Crystal; Space group; Functional; Remark; Bulk modulus [GPa]; experiment
antifluorite Mg2Si; -; revTPSS; -; 56; bulk modulus 55 GPa
alpha-Zr; P63/mmc; PBEsol, Reuss's bound at 300 K, on the crystal relaxed again in that; -; 97; bulk modulus 94.9 GPa (hcp)
bixbyite In2O3; -; r2SCAN+rVV10; -; 174; bulk modulus 194.24 GPa (cubic)
lead bismuth sulfide PbBi2S4; Pnma, orthorhombic; r2SCANh; it relaxed far from the starting structure; 31; bulk modulus 51 GPa (galenobismutite, single crystal, third-order Birch-Murnaghan fit to 20.9 GPa, X-ray diffraction under pressure)
MAX-phase Ti2GeC; -; HSEsol; -; 183; bulk modulus 211 GPa (MAX phase)
Na3Li(SO4)2·6H2O; R3c, rhombohedral; rev-vdW-DF2; -; 33; -
α-Ti; -; rVV10; -; 115; bulk modulus 105.1 GPa (α (hcp))
sphene (CaTiSiO5); C2/c, monoclinic; r2SCAN+D4, Reuss's bound, as under hydrostatic pressure; -; 134; bulk modulus 131.4 GPa (titanite A2/a, isothermal, high-pressure A2/a phase, fit to data above 3.6 GPa, K' fixed at 4, high-pressure X-ray diffraction)
kieserite-type FeSO4·H2O; -; DFT-HSE06; -; 48; bulk modulus 45.2 GPa (high-pressure XRD)
HfB2O5; P21/c; DFT-PBE; -; 218; bulk modulus 223 GPa (single crystal, synchrotron single-crystal X-ray diffraction in a diamond anvil cell)
YAl2; Fd-3m; vdW-DF3-opt2; -; 83; bulk modulus 80 GPa
CaF2; Fm-3m; DFT (LDA); -; 102; bulk modulus 86 GPa (from measured single-crystal elastic constants)